At the PBE level, orthorhombic CsPbBr3 (+2% strain along the [100] axis, no transverse cell relaxation) (remark: doubtful: the result may have an error that comes from the set-up or the analysis) shows a CBM effective mass of 0.68 m_0.
According to mBJ, YNbO4 [No. 65] has a CBM effective mass of 1.03 m_0.
According to PBE, MgCdZnS3 [No. 156] (biaxially strained by -1.2% in the (0001) plane) has a CBM effective mass of 0.19 m_0.
At the optB88-vdW level, ordered InGa0.5Al0.5O3 [No. 8] shows a CBM effective mass of 0.19 m_0.
At the PBE level, ordered Sn0.5Ge1.5SiN4 [No. 6] (+2.25% shear, axes [001] and [010]) shows a CBM effective mass of 0.32 m_0.
According to GFN1-xTB (tight binding), 2H-WSe2 [P63/mmc] (+1% biaxial strain in the (0001) plane) has a CBM effective mass of 0.63 m_0.
At the PBEsol level, gamma-CuCl shows a CBM effective mass of 0.20 m_0. Experiment gives it an electron mass of 0.5 m_e (quoted handbook value).
At the PBE level, Na3Cl2Br [No. 71] shows a CBM effective mass of 0.37 m_0.
According to WC, CsMgF3 [No. 221] (ε_[111] = -3%, uniaxial) has a CBM effective mass of 0.43 m_0.
According to r2SCAN, MgLaAlO4 [I4mm] has a CBM effective mass of 0.38 m_0.
At the revPBE level, SrPbTi2O6 [No. 99] (remark: doubtful) shows a CBM effective mass of 0.68 m_0.
According to r2SCAN, vacancy-ordered double perovskite Cs2SnCl6 (biaxially strained by +1.2% in the (001) plane) has a CBM effective mass of 0.63 m_0.
At the PBE level, Al2PAs [R3m] shows a CBM effective mass of 0.32 m_0.
At the GFN1-xTB (tight binding) level, GeSi5C6 [P3m1] shows a CBM effective mass of 0.64 m_0.
At the PBE+U level, Ti2GeO6 [No. 5] shows a CBM effective mass of 1.85 m_0.
According to PBEsol, 15R-ZnS has a CBM effective mass of 0.17 m_0. Measurements on ZnS (phase not stated) find an electron mass of 0.28 m_e (at Γ).